DFT results

B1 NbC; r2SCAN+rVV10; theoretical electronic band gap 0.00 eV; vs expt.: band gap 0 eV (a metal, no gap)
Ta3Pb2S6 (R3m); LDA; average volume per atom 19.9 Å³ per atom
beta-SnLi; r²SCAN; formation energy per atom -0.33 eV atom⁻¹; vs expt.: SnLi (ζ): formation enthalpy -70.2 kJ/mol
CrB-type SrGe (Cmcm); GGA-PBEsol; ρ(300 K) for 8 nm × 8 nm wire 37.0 μΩ cm
Hg3Tl2SeS3 (Cc); r2SCAN+rVV10; density ρ 8.42 g/cm^3; decomposition energy (negative if stable) 2 meV atom⁻¹; atomisation energy per atom 2.41 eV atom⁻¹
LaLiGeSe4 (Ama2); r2SCAN+rVV10; density ρ 4.98 g/cm^3; decomposition energy (negative if stable) 1 meV atom⁻¹; atomisation energy per atom 4.28 eV atom⁻¹
HfLuLiTe4 (P2/m); r²SCAN; magnetization M 0.00 μB/atom
W3O6(BO3)2 (Cm); HSE; theoretical electronic band gap 3.79 eV